rutile-type PdF2 (P42/mnm): theory against experiment

Lattice constant a. Calculations give 4.816 Å with DFT-PBEsol and 4.759 Å with DFT-r2SCAN. In the lab it is 4.93 Å (rutile) and 4.94 Å (rutile type).

Volume. Calculations give 14.35 Å³/atom with PET-OMat-S (machine-learned potential), 13.43 Å³/atom with PET-MAD-S 1.6 (machine-learned potential), 14.56 Å³/atom with MACE-MPA-0 (machine-learned potential), 14.28 Å³/atom with SevenNet-0 (machine-learned potential), 13.41 Å³/atom with PET-OMAD-S (machine-learned potential), 12.73 Å³/atom with DFT (LDA), 14.04 Å³/atom with DFT-r2SCAN, 13.85 Å³/atom with CHGNet 0.3.0 (machine-learned potential), 14.2 Å³/atom with SevenNet-l3i5 (machine-learned potential), 14.1 Å³/atom with DFT-PBE, 14 Å³/atom with optB88-vdW, 13.36 Å³/atom with DFT-PBEsol, 13.87 Å³/atom with r2SCAN+rVV10 and 13.39 Å³/atom with WC. Measurements give 13.87 Å³/atom (diffraction) and 13.64 Å³/atom (diffraction).

Néel temperature. Calculations give 301 K with DFT-r2SCAN. Measurements give 217 K (rutile).